Calculated properties

HSE03 gives Cd1 Cu2 O4 Sn1 (C2/m, monoclinic) a theoretical minimum vertical band gap of 1.601 eV.
r2SCAN meta-GGA gives 1T-PtSe2 (P-3m1, trigonal) (under biaxial strain of +0.5% in the (0001) plane) a D(E) averaged from about 0.2 eV below to about 0.2 eV above EF of 0.194 states/eV per atom and an average vF of 4.738 10⁵ m/s.
PW91 gives Ce1 Pd2 Si2 (I4/mmm, tetragonal) (under biaxial strain of -2.4% in the (001) plane) (remark: doubtful: it includes the strain energy of another functional's geometry) an elastic strain energy of 26.13 meV atom⁻¹.
DFT-LDA gives C14 TiZn2 a theoretical band gap Eg of 0.0 eV.
DFT (PBEsol) predicts that an atomically thin sheet of Bi1 In1 Se3 has an electron affinity of 5.0 eV.
DFT (PBEsol) predicts that Mg4 O7 Te1 (F-43m, cubic) (under biaxial strain of -1.2% in the (001) plane) (remark: doubtful) has a hole effective mass (harmonic mean over directions) of 1.999 m_e.
DFT (PBE) gives an atomically thin sheet of ordered Zn0.5Hg0.5Br2 (ε_biax = +2.4% in plane) an ionisation energy of 7.1 eV.
PET-OMat-S (machine-learned potential) predicts that Mg1 Se1 Sn1 Te1 (P4/mmm, tetragonal) (+0.75% axial strain in the [110] direction) has an elastic strain energy of 0.474 meV atom⁻¹ and an applied uniaxial stress (σ > 0 for tension) of 0.741 GPa.
LAK predicts that L12 PdNi3 (Pm-3m, cubic) has a D(E) averaged from about 0.2 eV below to about 0.2 eV above EF of 1.142 states/eV per atom, an average vF of 2.959 10⁵ m/s, a degree of spin polarisation around EF of -75.22 % and a maximum local spin moment of 0.959 μB.
DFT (PBE) predicts that Ge2 Ir1 Ni2 Pt1 Si2 (Pm, monoclinic) has a D(E) averaged from about 0.2 eV below to about 0.2 eV above EF of 0.263 states/eV per atom.
Experiment gives unstrained WSe2 (P63/mmc) a volume of 20.15 Å³/atom (diffraction). SevenNet-l3i5+D3(BJ) (machine-learned potential) gives 2H-WSe2 (under biaxial strain of -1% in the (0001) plane) an average volume per atom of 20 Å³ per atom.
PBE+U gives Co1 Na1 O4 Si1 (Pnma, orthorhombic) a ΔHf of -2.2 eV/atom.